Q: What does r²SCAN give for Zn3Ni2Y4 (P2/m, monoclinic)?
A: The mass per unit volume is 6.01 g cm⁻³, the energy relative to competing phases is 28 meV per atom, the cohesive energy Ec is 3.74 eV/atom and the Fermi-level density of states is 0.63 per eV per atom.

Task: estimate the r²SCAN result for a (100) slab of delta′-Ti2N (I41/amd, tetragonal).
Answer: E_vac − EF 3.3 eV

Q: What does r²SCAN give for ZnFe (P4/mmm, tetragonal)?
A: The modulus of rigidity (G) is 55 GPa and the elastic modulus is 147 GPa.

Q: What does r²SCAN give for the (10-13) surface of Mg2Au3Ga (P-3m1)?
A: The E_vac − EF is 4.2 eV.

Q: What does r²SCAN give for Pd3Sr4Ge (Pmm2, orthorhombic)?
A: The total magnetic moment per atom is 0.0 μB per atom.

Q: What does r²SCAN give for HfVH4 (P4/mmm)?
A: The K0 is 139 GPa.

Task: estimate the r²SCAN result for NiFe3Si (R3m, rhombohedral).
Answer: modulus of rigidity (G) 98 GPa and elastic modulus 255 GPa

Q: What does the RPA on formation and cohesion (on r2SCAN's orbitals) give for rock-salt ScSe?
A: The atomisation energy per atom within the random phase approximation (RPA) is 4.90 eV/atom and the ΔEf^RPA is -1.75 eV/atom.

Task: estimate the r2SCAN+rVV10 result for a (111) slab of SnPb3Te4 (P4/mmm, tetragonal).
Answer: γ_surf 0.4 J/m^2

Q: What does HSE06 give for Rb2HgSnS4 (C2)?
A: The calculated electronic band gap is 2.9 eV.

Q: What does r²SCAN give for a (11-2) slab of CuHf4Si4 (C2/m, monoclinic)?
A: The γ_surf is 1.8 J/m^2.

Task: estimate the r²SCAN result for SnEuI4 (P21, monoclinic).
Answer: cell volume per atom 42 Å^3/atom

Task: estimate the diffusion Monte Carlo on cohesion (with LDA's fixed nodes) result for BaCsPS4 (Pnma, orthorhombic).
Answer: cohesive energy E_coh from diffusion quantum Monte Carlo 4.00 eV/atom

Task: estimate the r²SCAN result for TiCrAgS4 (I212121, orthorhombic).
Answer: K0 85 GPa

Task: estimate the r²SCAN result for Zn3Ni2Sc3 (P-62m, hexagonal).
Answer: K0 95 GPa

Task: estimate the r2SCAN+U result for pyroxene NaGe2VO6.
Answer: ΔHf -2.1 eV/atom

Task: estimate the r²SCAN result for Pd6FeTa (P4/mmm, tetragonal).
Answer: K0 200 GPa

Task: estimate the r²SCAN result for hexagonal ZrO.
Answer: cell volume per atom 13 Å^3/atom
Experiment gives ZrO (Fm-3m) a volume of 12.33 Å³/atom (diffraction).

Q: What does r²SCAN give for MnSrN2 (P21/c, monoclinic)?
A: The max. atomic moment is 1.90 Bohr magnetons, the net magnetization is 0.00 T and the min(E_non-FM) − EFM is -102 meV per magnetic atom.

Q: What does HSE06 give for Na2SrSiS4 (I-42m)?
A: The calculated smallest direct band-gap energy Eg,dir is 4.20 eV.
As measured, Na2SrSiS4 (R3c) has a band gap of 3.87 eV (powder, 295 K, diffuse reflectance).

Task: estimate the r2SCAN+DMFT at 600 K with a fixed double counting, paramagnetic result for B20 MnSi (P213, cubic).
Answer: DMFT-calculated electronic gap of the paramagnet 0.0 eV, largest instantaneous local magnetic moment along one axis from DMFT 1.94 Bohr magnetons and largest long-lived local moment along one axis in paramagnetic DMFT 0.63 Bohr magnetons
Experiment gives it a band gap of 0 eV (a metal, no gap).

Task: estimate the the RPA on formation and cohesion (on r2SCAN's orbitals) result for Al2SiTe (I-42d, tetragonal).
Answer: atomisation energy per atom within the random phase approximation (RPA) 3.56 eV/atom and ΔEf^RPA -0.28 eV/atom

Q: What does the RPA on the spins' coupling (on r2SCAN+U's orbitals) give for V2OF5 (P1, triclinic) (remark: too small to rank the orders)?
A: The E_AFM − EFM (RPA) is -2 meV per magnetic atom.

Task: estimate the r²SCAN result for the (001) surface of ZnIn2SnP4 (I-4).
Answer: γ_surf 0.9 J/m^2